Calculations on MoRu₂TiN₄ (P3m1) with MACE-MPA-0 (machine-learned potential) (remark: without LO-TO splitting) yield a highest phonon wavenumber at q = 0 (without LO–TO splitting) of 535 cm^-1. Calculations on Co₂MnSi (Fm3̄m) (on the lattice of MnRh2Si) with r2SCAN yield a net magnetization of 1.29 μ_B/atom. In experiments on unstrained Co2MnSi (Heusler L2_1, Fm-3m), the saturation moment per atom is 1.25 μB (low temperature magnetometry). With r2SCAN, we obtain for La2Au6Al (P-3m1) (+1.6% uniaxial strain along [0001], other dimensions held) (remark: doubtful) an E_strained − E_unstrained of 2.465 meV per atom. Calculations on CaLaInSn (Amm2) with r2SCAN yield a V/N of 31.8 A^3/atom. With PBEsol+DMFT, we obtain for Ni₄Zr₂HfGe₂Si₂ (Immm) a maximum dynamically screened moment of a d shell in the paramagnetic state of 0.056 Bohr magnetons, a maximum instantaneous local moment of a d shell of 1.003 Bohr magnetons and a ratio of the quasiparticle effective mass to the band mass of 1.166. With MACE-MPA-0 (machine-learned potential), we obtain for Ag₃Cd (Pm3̄m) a B0 of 73 GPa. With PBEsol, we obtain for ScIn2Ga2N5 (Imm2) an electron effective mass of 0.14 m0. Calculations on Al₂Ti₄CN (P3̄1m) (at 20 GPa) with r2SCAN yield a volume change of -9.816 %. With PET-MAD-S 1.6+D3(BJ) (machine-learned potential), we obtain for Ag2TiCl6 (R-3) a single-crystal elastic constant C44 of 9.40 GPa, a ν (Hill average) of 0.327, a longitudinal wave velocity of the polycrystalline aggregate of 3.029 km/s, a polycrystalline shear wave velocity of 1.536 km/s and a θD from the mean sound velocity of 180.9 K. Calculations on WSc₆O₁₂ (R3̄) (+2.4% biaxial strain in the (0001) plane) with PET-OMAD-S+D3(BJ) (machine-learned potential) yield an E_strained − E_unstrained of 12.30 meV per atom and a mean in-plane normal stress in the tension-positive convention of 7.101 GPa. With r2SCAN, we obtain for PdPt₆Fe₅ (Cmmm) a crystallographic density Dx of 15.17 g/cm³, a mean NN distance of 2.650 Å, a length of lattice vector a of 3.882 Å, a lattice parameter b of 11.73 Å, a cell length c of 7.481 Å and a mean distance between the palladium site and the 12 closest atoms of 2.731 Å. Calculations on SnSrO₃ (Imma) (-1% biaxial strain in the (100) plane) with r2SCAN yield a median of the optical transition energies of 9.679 eV, an E_strained − E_unstrained of 3.147 meV per atom and a mean in-plane normal stress in the tension-positive convention of -3.535 GPa. With rev-vdW-DF2, we obtain for CdBi2S4 (R-3m) (-0.75% uniaxial strain along [1-100]) a mh* (harmonic average over directions) of 0.894 m0, an E_strained − E_unstrained of 0.332 meV per atom and a uniaxial normal stress (compression negative) of -0.534 GPa. With r2SCAN, we obtain for Zn₆CTeCl₆ (P4/mmm) a DOS within ~0.4 eV of EF of 0.169 states/eV per atom. Calculations on AlPdGd (Pnma) with PET-OMat-S (machine-learned potential) yield a B0 of 86 GPa. With HLE17, we obtain for Zn₄RhY (F4̄3m) (remark: doubtful: the gap is so narrow that the bands may be crossed or inverted) a calculated energy band gap of 0.09 eV. Calculations on Zn₆Fe (Fm3̄m) (spins ferromagnetic) with PBEsol yield a V/N of 14.0 A^3/atom. Calculations on C15 Pd₂Ca (Fd3̄m) with r2SCAN yield a V/N of 18.9 A^3/atom. Calculations on Ge4Sb2Se7 (R-3m) with rev-vdW-DF2 yield a V/N of 24.3 A^3/atom. With PET-OMAD-S (machine-learned potential), we obtain for ZnInSbTe (R3m) (remark: without LO-TO splitting) a highest phonon wavenumber at q = 0 (without LO–TO splitting) of 188 cm^-1. With r2SCAN+D3(BJ)-ATM, we obtain for C₄H₅N₃O₂ (P1) a calculated smallest direct gap of 2.448 eV. Calculations on NiNb₇ (I4/mmm) with MACE-MPA-0 (machine-learned potential) yield a single-crystal elastic constant C44 of 24.56 GPa, a ν (Hill average) of 0.408, a longitudinal wave velocity of the polycrystalline aggregate of 5.274 km/s, a polycrystalline shear wave velocity of 2.078 km/s and a θD from the mean sound velocity of 271.0 K. Calculations on Hf₄Se₅S₃ (Pm) (Pm order with 46% unlike pairs) with HSE06+D3 yield a crystallographic density Dx of 6.696 g/cm³, a mean NN distance of 2.583 Å, a length of lattice vector a of 6.390 Å, a lattice parameter b of 3.692 Å, a cell length c of 12.83 Å and an angle between the a and c axes of the conventional cell of 99.06 deg. Calculations on Ti₂BaO₅ (Pnma) with r2SCAN yield an electron effective mass of 2.09 m0. Calculations on Mg₄NaPAs₂ (P4/mmm) with LDA yield a calculated smallest direct gap of 0.851 eV. Calculations on rhombohedral FeBiO₃ (R3c) with HSE06 yield a calculated smallest direct gap of 3.333 eV and a maximum local spin moment of 4.118 Bohr magnetons. Experiment gives it an ordered moment of 3.8 μB (for Fe, approximate). With r2SCAN, we obtain for Au₃Mo₄O₁₂ (Im3̄) (-2% biaxial strain in the (001) plane) a DOS within ~0.4 eV of EF of 0.292 states/eV per atom, an E_strained − E_unstrained of 14.51 meV per atom and a mean in-plane normal stress in the tension-positive convention of -9.701 GPa. Calculations on C₆H₂Al₂Cl₂O₄ (P1̄) with LDA yield a V/N of 11.8 A^3/atom. With r2SCAN, we obtain for WMoCd₂O₈ (I4̄) a formation energy per atom of -2.00 eV/atom. With r2SCAN+rVV10, we obtain for FeYB (P4/nmm) (+2% biaxial strain in the (001) plane) (remark: doubtful: it relaxed to a cell whose proportions differ from the given one's by over 8%) a net magnetization of 0.53 μ_B/atom. Calculations on Mg₃SiS₂F₆ (P3̄m1) with HSE06+D3 yield a calculated energy band gap of 4.93 eV. With EV93, we obtain for Hf₂Ge (I4/mcm) (+1.6% biaxial strain in the (110) plane, other dimensions held) (remark: doubtful) a DOS within ~0.2 eV of EF of 0.389 states/eV per atom.